First-principles data

Crystal	Symmetry	System	Theory	Remark	Result	measured
Na2ThSb2	P-3m1, trigonal	shear strain of +1.5% between the [1-100] and [11-20] directions	DFT-HSE06	doubtful: the k-points may have missed a band edge, or a crossing of bands	computed smallest direct gap 1.603 eV	-
Au2AlGaS4	I222, orthorhombic	-	evGW@r²SCAN	-	computed smallest direct gap 2.136 eV	-
ZnY2SiN4	I-42m, tetragonal	-	r²SCANh	-	computed smallest direct gap 2.850 eV	-
Ga3Y4BN8	P3m1, trigonal	-	DFT-HSE06	-	computed smallest direct gap 1.521 eV	-
HfS2I2	P-1, triclinic	-	revM06	-	computed smallest direct gap 4.012 eV	-
Sr2Y2O4IBr	P4mm, tetragonal	-	DFT-PBEsol	-	computed smallest direct gap 2.579 eV	-
Pb4SSeTe2	P4/mmm, tetragonal	-	vdW-DF-C09	doubtful: the gap is so narrow that the bands may be crossed or inverted	computed smallest direct gap 0.139 eV	-
TiPt4S4Se6	P3m1, trigonal	shear strain of +2.25% between the [1-100] and [0001] directions	GFN1-xTB (tight binding)	doubtful: the gap is so narrow that the bands may be crossed or inverted	computed smallest direct gap 0.068 eV	-
TlPbBr3	I4/mcm, tetragonal	-	DFT-PBEsol	-	computed smallest direct gap 1.716 eV	-
PbHfS3	Pnma, orthorhombic	-	AM05	-	computed smallest direct gap 1.209 eV	-
K2SI3Br3	Fmm2	-	DFT (LDA)	-	computed smallest direct gap 0.705 eV	-
Ag5Te2Cl	C2/m	on the lattice of Ag5Se2Cl	DFT-HSE06	-	computed smallest direct gap 1.700 eV; hole mass (harmonic mean over directions) 0.418 m_e	-
Cs2Ag2HfSe4	C222, orthorhombic	-	r²SCAN+rVV10	-	computed smallest direct gap 2.631 eV	-
BaCu2SiSe4	I222, orthorhombic	uniaxial [100] strain of +1.6%	DFT-HSE06	-	computed smallest direct gap 1.711 eV; energy relative to the unstrained cell 1.376 meV/atom; uniaxial stress, positive in tension 1.107 GPa	unstrained BaCu2SiSe4 (P3221): band gap 2.62 eV (powder)
Sr2ZnO2Cl2	C2/m, monoclinic	-	DFT-HSE06	-	computed smallest direct gap 5.547 eV	-
Pb2CdSSe2	I4mm	-	LAK	-	computed smallest direct gap 1.478 eV	-